Computed values

| Compound | Symmetry | Case | Theory | Remark | Result | experiment |
|---|---|---|---|---|---|---|
| TaNbCo | P4/nbm | - | r²SCAN | - | mean atomic volume 15.4 Å^3/atom | - |
| anticotunnite Li2O | - | (100)-plane biaxial strain: -1.5% | HSE06 | - | mean atomic volume 7.4 Å^3/atom | unstrained Li2O (Fm-3m): volume = 8.19 Å³/atom (diffraction) |
| ordered PbGe0.75Sn0.25 | #35 | - | r²SCAN | - | enthalpy of formation 0.20 eV atom⁻¹ | - |
| Ca2ScBiO6 | #225 | - | MACE-MPA-0 (machine-learned potential) | without LO-TO splitting | highest-frequency Γ mode without LO–TO splitting 788 cm⁻¹ | - |
| Nb3W6Ta2Mo | #71 | - | optB86b-vdW | - | density of states within about 0.4 eV of the Fermi energy 0.585 states/eV per atom | - |
| ScHOSe | #11 | - | WC | - | hole effective mass m_h* harmonically averaged over directions 0.642 m_0 | - |
| antifluorite Mg2Ge | #225 | - | rMS-RPBEl | - | mean atomic volume 22.2 Å^3/atom | - |
| Ruddlesden-Popper Sr2SnO4 | #139 | P = 3 GPa | r²SCAN | - | onset of the high-absorption region (α ≥ 10/μm) 5.141 eV; R at 589 nm 10.06 %; optical constant n at 589 nm 1.929; extinction coefficient κ (λ = 589 nm) 0.000; optical constant n at 193 nm 2.497; extinction coefficient κ (λ = 193 nm) 0.581 | - |
| CSi3 | P3m1 | - | WC | - | calculated band gap 0.00 eV | - |
| ZrGeO4 | I41/a | -1.5% biaxial strain in the (001) plane, other dimensions held | TM | doubtful | hole effective mass m_h* harmonically averaged over directions 1.438 m_0 | - |
| NiCo2Cu2Al | #44 | - | HSE06 | - | density of states within about 0.2 eV of the Fermi energy 0.348 states/eV per atom; spin polarisation near the Fermi level -16.86 %; maximum local spin moment 2.174 μ_B | - |
| Sn6Se5S | P-62m | on the lattice of Pb6Se5S | r²SCAN | - | density of states within about 0.4 eV of the Fermi energy 0.128 states/eV per atom | - |
| KBa2O6Br | #148 | using the KBa2O6I cell parameters | r²SCAN | - | electron effective mass m* 0.70 m_0 | - |
| SrCF | #12 | (001)-plane biaxial strain: -1.5% | PBEsol | - | electron effective mass m* 0.87 m_0 | - |
| Na2Hg2CaBi2 | R-3m | - | PBEsol | - | lowest optical phonon frequency at Γ (imaginary shown as negative) 38.48 cm⁻¹ | - |
| ScLaAl2O6 | P-3m1 | - | PBEsol | - | static dielectric constant κ 21.7 | - |